Computed values

With r2SCAN, we obtain for rhombohedral SrNiBr$_{6}$ (R$\bar{3}$m) a calculated band gap of 0.00 eV. Calculations on cubic TiRh$_{7}$ (Fm$\bar{3}$m) (+1% isotropic strain within the (001) plane) with HSEsol yield a calculated band gap of 0.00 eV. With PBEsol0, we obtain for cubic Ni$_{2}$GeO$_{4}$ (Fd$\bar{3}$m) (-1% isotropic strain within the (001) plane) a calculated band gap of 4.56 eV. With HSE06, we obtain for Sc2Se (I4/mmm) (on the lattice of Sc2Te) a calculated band gap of 0.00 eV. As measured, Y2S3 (monoclinic, P21/m) has a band gap of 2.58 eV. Calculations on trigonal Y$_{2}$S$_{3}$ (P$\bar{3}$m1) with GW (G₀W₀@r2SCAN) yield a calculated band gap of 2.98 eV. With HSE06, we obtain for rhombohedral ordered Rb$_{1.5}$Na$_{1.5}$As (R$\bar{3}$m) a calculated band gap of 0.60 eV. Measurements on unstrained HfS2 (CdI2-type layered hexagonal, P-3m1) find a band gap of 2.01 eV (single crystal, 300 K, optical absorption). Calculations on 1T-HfS$_{2}$ (P$\bar{3}$m1) ((0001) biaxial strain, ε$_{∥}$ = +1.5%, ε$_{⊥}$ = 0) with GW (G₀W₀@r2SCAN) yield a calculated band gap of 2.32 eV. Calculations on trigonal GaAsSiTe (P3m1) (lattice parameters set to GaAsSiSe values) with GW (G₀W₀@HSE06) yield a calculated band gap of 0.55 eV.